DFT (r2SCAN) run on Ir2FeCr [Pmmm], +3% biaxial strain parallel to (001) (remark: doubtful) finished: orbital moment m_orb of the most strongly magnetic element = 0.085 Bohr magnetons, energy relative to the unstrained structure = 45.15 meV atom⁻¹, ⟨σ∥⟩ (tension positive) = 14.14 GPa
MACE-MPA-0 (machine-learned potential) run on TiSi3TaC5 [P3m1] finished: atomic volume = 11.8 Å³/atom
r2SCAN+SOC run on PbGa2Y3Ge [Cm] finished: atomic volume = 23.8 Å³/atom
rVV10 run on C16H22Br6F2N2Sn [P-1] (remark: doubtful: two programs disagree under rVV10) finished: hole eff. mass (directional harmonic avg.) = 2.787 m0
DFT (r2SCAN) run on Mg3WPd12 [P4/mmm] finished: formation energy = -0.38 eV/atom
DFT (r2SCAN) run on TiBa2GeO6 [P4/mmm] finished: average electron effective mass = 0.39 m0
r2SCAN+SOC run on double perovskite UMgBa2O6, +3% biaxial strain in (111), no Poisson relaxation finished: energy relative to the unstrained structure = 21.37 meV atom⁻¹, ⟨σ∥⟩ (tension positive) = 7.229 GPa
WC run on HgGeH6 [Fm-3m] finished: theoretical Eg = 0.00 eV
hybrid DFT (HSE06) run on Ca2HfTiO6 [I4/m], +0.8% uniaxial strain along [100] finished: cell parameter along the c axis = 7.941 Å, ρ = 5.559 g/cm3, mean nearest-neighbour distance = 2.058 Å, smallest first-neighbour distance of titanium = 1.935 Å, maximum first-shell bond length around titanium = 1.960 Å, average Poisson strain = -0.198 %
r2SCAN+rVV10 run on TiV2S6 [P-31m] finished: ρ = 3.493 g/cm3, mean nearest-neighbour distance = 2.372 Å, a-axis lattice constant = 5.707 Å, cell parameter along the c axis = 5.765 Å, V-site bond length averaged over the 6 nearest neighbours = 2.369 Å
hybrid DFT (HSE06) run on Sr2CaPBi [P4/mmm], pressure: 6 GPa finished: theoretical minimum direct band gap = 0.525 eV
rVV10 run on Ne [Fm-3m] (remark: doubtful: two programs disagree under rVV10) finished: atomic volume = 18.5 Å³/atom
OFR2 run on L12 Cu3Pd [Pm-3m], under uniaxial strain of +1.5% in the [110] direction finished: atomic volume = 12.3 Å³/atom [expt.: unstrained Cu3Pd (Pm-3m): volume 12.56 Å³/atom (diffraction)]
r2SCAN+D3(BJ) run on C6H11NO2 [P-1] finished: maximum first-shell bond length around oxygen = 1.265 Å
AM05 run on Cu4Co8Nb3Hf [Pm-3m] finished: theoretical Eg = 0.00 eV
DFT (r2SCAN) run on RhCo2Fe [Pmm2] (remark: not the ground state; doubtful: it includes the strain energy of another functional's geometry) finished: structural energy difference relative to the I-4m2 form = 13.03 meV atom⁻¹